{"formula": "BeZn4SSe4", "sg": "No. 160", "xc": "r²SCAN", "static dielectric constant": 9.0}
{"formula": "AuAl", "sg": "No. 221", "xc": "optB88-vdW", "formation energy [eV/atom]": -0.26, "measured": "AuAl (phase not stated): formation enthalpy = -77.4 kJ/mol (assumed ordered)"}
{"formula": "D022-Mn3Ga", "sg": "No. 139", "case": "ε = +2% along [001], all other strain components zero", "xc": "PBEsol+DMFT", "largest lasting moment of a d shell in the paramagnet [μB]": 3.037, "largest instantaneous moment of a d shell [μB]": 3.340}
{"formula": "SnGe", "sg": "No. 12", "case": "under 2 GPa pressure", "xc": "PBEsol", "density of states within about 0.2 eV of the Fermi level [states/eV per atom]": 0.029}
{"formula": "Sn4SSeTe2", "sg": "R-3m", "case": "at 6 GPa", "xc": "LDA", "volume [Å³/atom]": 24.9}
{"formula": "CsKLiBi", "sg": "No. 160", "xc": "r2SCAN+rVV10", "formation energy [eV/atom]": -0.48}
{"formula": "Zr2FeHg", "sg": "No. 123", "xc": "PET-OMat-S (machine-learned potential)", "formation energy [eV/atom]": -0.17}
{"formula": "germanium dioxide (GeO2)", "sg": "No. 141", "xc": "LDA", "remark": "doubtful: it includes the strain energy of another functional's geometry", "formation energy [eV/atom]": -1.95, "measured": "GeO2 (phase not stated): formation enthalpy = -128.6 kcal/mol, or -1.859 eV/atom (298 K)"}
{"formula": "Ti2GaGe3", "sg": "Amm2", "case": "+2.4% biaxial strain in the (001) plane, other dimensions held", "xc": "PET-OMAD-S (machine-learned potential)", "energy relative to the unstrained cell [meV/atom]": 16.22, "mean in-plane stress, positive in tension [GPa]": 6.529}
{"formula": "NaCl-type cadmium sulfide", "case": "+0.5% strain applied along the [110] axis", "xc": "N12", "energy relative to the unstrained cell [meV/atom]": 0.070, "uniaxial stress, positive in tension [GPa]": 0.454}
{"formula": "Co3Pt6Ni2Pd", "sg": "No. 2", "xc": "vdW-DF-cx", "remark": "doubtful: it includes the strain energy of another functional's geometry", "formation energy [eV/atom]": -0.02}
{"formula": "Sc2GaAl2N5", "sg": "No. 160", "xc": "HSE06", "theoretical smallest direct gap [eV]": 2.749}
{"formula": "Al3As2Sb", "sg": "Imm2", "case": "+3% biaxial strain in the (010) plane", "xc": "M08-HX", "theoretical band gap [eV]": 3.57}
{"formula": "tetragonal zircon bismuth vanadate", "sg": "No. 141", "case": "(001) in-plane biaxial strain of +1.5%", "xc": "vdW-DF-cx", "remark": "without LO-TO splitting", "highest zone-center phonon [cm-1]": 845, "measured": "unstrained BiVO4 (I41/amd): highest zone-centre phonon = 858 cm⁻¹ (Raman)"}
{"formula": "black arsenic", "xc": "rVV10", "highest zone-centre vibration of the computed cell [cm⁻¹]": 246.8}
{"formula": "Pt2Ge", "sg": "No. 194", "xc": "optPBE-vdW", "remark": "without LO-TO splitting", "highest zone-center phonon [cm-1]": 235}